Simulation summary

| formula | space group | system | method | remark | result | expt. |
|---|---|---|---|---|---|---|
| CuAl₅ | Pmmm, #47 | - | MACE-MPA-0 (machine-learned potential) | - | heat of formation -0.02 eV per atom | - |
| B₄AsP₃ | P4̄3m, #215 | - | r2SCANh | - | E_onset (α = 10 μm⁻¹) 4.152 eV; R(589 nm) 25.44 %; real refractive index (589 nm) 3.035; imaginary part of the refractive index at 589 nm 0.009; real refractive index (193 nm) 5.329; imaginary part of the refractive index at 193 nm 2.295 | - |
| ZrAgCu | P6̄m2, #187 | Nb on the Zr site (NbZr), 1 of 12 replaced | r2SCAN | - | length of lattice vector a 4.544 Å; c-axis lattice parameter 2.804 Å; ⟨d_NN⟩ (dopant site, 14-fold coordination) 2.916 Å; ΔV_atom/V_atom -0.796 % | - |
| TiCoSn | P63/mmc | (11-20) surface, 8.8 Å film | r2SCAN | - | average nearest-neighbor distance ⟨d_NN⟩ 2.523 Å; vertical distance between the film's topmost and bottommost nuclei 7.500 Å; smallest interatomic separation 2.431 Å | - |
| BaMgGe | P2₁3, #198 | neutral vacant Ba site (VBa), pure-element reservoirs, 24-atom supercell | PBEsol | - | energy of formation 3.35 eV | - |
| MgZnO2 | P4/nmm | (100) surface, 4.5 Å film | LDA | - | work function Φ 4.78 eV | - |
| Co₃Ga₃Ge | R3̄m, #166 | neutral Co antisite on the Ge site (CoGe), 28-atom simulation cell | optB88-vdW | - | electronic density of states near the Fermi level (within about 0.4 eV) 0.725 states/eV per atom; DOS spin polarization near E_F -20.23 %; net μ_spin per cell 5.401 μ_B; highest spin moment of any atom 1.377 μ_B | - |
| AgH₄WNS₄ | I4̄, #82 | As on the N site (AsN), 1 of 4 replaced | HSE06+D3(BJ) | - | theoretical largest spacing between adjacent energy levels near the Fermi level 2.557 eV; theoretical energy gap between occupied and unoccupied states 2.557 eV | - |
| NaCd4P3 | R-3m | (11-20) surface, 6.5 Å film | r2SCAN+D3(BJ)+SOC | doubtful: it includes the strain energy of another functional's geometry | surface formation energy 0.82 J m-2 | - |
| antiperovskite Co₃InN | - | - | r2SCAN | - | length of lattice vector a 3.821 Å | a = 3.854 Å (powder diffraction) |
| La₂Rh₄AgSb₃ | P4̄m2, #115 | neutral La antisite on the Rh site (LaRh) (site 2 of 3), pure-element reservoirs, 30-atom supercell | r2SCAN+SOC | doubtful: it includes the strain energy of another functional's geometry | energy of formation 1.74 eV | - |
| MnFe₂Pd₄Ni₅ | P4/mmm, #123 | - | r2SCAN | - | electronic density of states near the Fermi level (within about 0.4 eV) 0.604 states/eV per atom; DOS spin polarization near E_F -52.17 %; highest spin moment of any atom 3.666 μ_B | - |
| MgCdZn4Te6 | P1 | neutral H interstitial, 36-atom cell, from the pure elements | LDA | doubtful: it includes the strain energy of another functional's geometry | energy of formation 1.66 eV | - |
| MgHf₂Ni₄Al | P3̄m1, #164 | - | HSE06 | - | theoretical VBM–CBM gap 0.00 eV | - |
| rutile tin(IV) oxide(101) surface | - | 8.0 Å thick film | LDA | doubtful: it includes the strain energy of another functional's geometry | surface formation energy 1.91 J m-2 | - |
| Pd₃In₇ | Im3̄m, #229 | As on the Pd site (AsPd), 1 of 12 replaced | optPBE-vdW | doubtful | electronic density of states near the Fermi level (within about 0.4 eV) 0.273 states/eV per atom | - |